Computed values

We ran GGA-PBE on Ta2SiGe (Pmmm) and found that its volume per atom is 16.5 Å³/atom.

When ZnMg3Se4 (P4/mmm) is calculated with revPBE, the conduction-band effective mass is 0.25 m_e.

In experiments on SiC (P63mc), the hole mass is 1 m_e (6H, single overall value). We ran GGA-PBEsol on 6H-carborundum (P63mc) and found that its direction-averaged hole mass mh (harmonic mean) is 0.623 m_e.

When 1T-tin(IV) selenide (P-3m1) (ε_biax = +3% in the (0001) plane) is calculated with SevenNet-0+D3(BJ) (machine-learned potential), the E(ε) − E(0) is 12.32 meV atom⁻¹ and the mean in-plane stress σ∥ (positive = tensile) is 2.548 GPa.

We ran SCAN on dicesium chromium tetrachloride (I4/mmm) and found that its magnetic moment is 0.57 μ_B/atom.

We ran MACE-MPA-0 (machine-learned potential) on TiF (P63mc) (at 10 GPa) and found that its volume per atom is 11.1 Å³/atom.

We ran GGA-PBE on GeSiCSn (P3m1) (+0.8% biaxial strain in the (0001) plane) and found that its out-of-plane strain normal to (0001) is -0.243 %.

When Cr2Cl3I3 (Amm2) (on the lattice of Ti2Cl3I3) is calculated with HSE03, the maximum site-projected spin moment is 3.126 μ_B.

When SnV2SiH2 (Pmm2) (keeping the V2SnGeH2 lattice) is calculated with LDA, the N(E) within ~0.2 eV of EF is 0.509 states/eV per atom.

When a sheet of As2S3 (+2% uniaxial strain in its plane, at right angles to a shortest lattice vector, other dimensions held) is calculated with GGA-PBEsol, the calculated lowest direct bandgap is 2.199 eV.

We ran r²SCAN+rVV10 on lead dibromide (Pnma) (uniaxial strain ∥ [100]: +2%) and found that its calculated lowest direct bandgap is 2.932 eV.

When Ni3Cu3Sn2 (Pm) (-2% uniaxial strain along [100]) is calculated with revPBE+SOC, the N(E) within ~0.2 eV of EF is 0.494 states/eV per atom.

Experiment gives GeO2 (P42/mnm) a static permittivity of 14.5 (single crystal, in the basal plane, infrared reflectance). We ran LDA on quartz-type germanium oxide and found that its static dielectric constant ε0 is 6.5.

When TiZr2HfO8 (C222) (uniaxial strain ∥ [001]: +0.8%) is calculated with GGA-PBEsol, the E(ε) − E(0) is 0.356 meV atom⁻¹ and the applied uniaxial stress (σ > 0 for tension) is 1.009 GPa.

We ran PET-MAD-S 1.6 (machine-learned potential) on aluminium sulphide (R-3c) (ε_biax = +3% in the (0001) plane) and found that its volume per atom is 18.0 Å³/atom.

We ran GGA-PBE on NbLaSr2O6 (P4/mmm) and found that its softest optical mode frequency at q = 0 (negative if unstable) is -291.4 cm-1.

When ReMo3S4Se4 (P3m1) (ε_biax = -1% in the (0001) plane) is calculated with PBE+D3(BJ), the volume per atom is 18.0 Å³/atom.

We ran SCAN on MgAl (R-3m) and found that its volume per atom is 19.3 Å³/atom.

When ZnY4P4O (P-43m) is calculated with SevenNet-0 (machine-learned potential), the G_VRH is 39.89 GPa, the VRH-averaged elastic modulus E is 104.0 GPa, the single-crystal elastic constant C11 is 132.5 GPa, the single-crystal elastic constant C12 is 66.23 GPa and the single-crystal elastic constant C44 is 45.15 GPa.

When CuNiCo2 (P-6m2) is calculated with r²SCAN, the N(E) within ~0.2 eV of EF is 0.917 states/eV per atom, the average vF is 3.250 10⁵ m/s, the spin polarisation in the vicinity of the Fermi level is -70.03 % and the maximum site-projected spin moment is 1.963 μ_B.

When TlBiTe2 (R-3m) is calculated with GGA-PBE, the formation energy per atom is -0.31 eV/atom.

We ran PBE+U on V3Mn3O8 (R-3m) and found that its magnetic moment is 1.43 μ_B/atom.

We ran PBE+D3(BJ) on Bi2SnS6 (R3) and found that its N(E) within ~0.2 eV of EF is 0.472 states/eV per atom.

We ran r²SCAN+rVV10 on aluminium niobate (P-4m2) and found that its calculated lowest direct bandgap is 2.560 eV.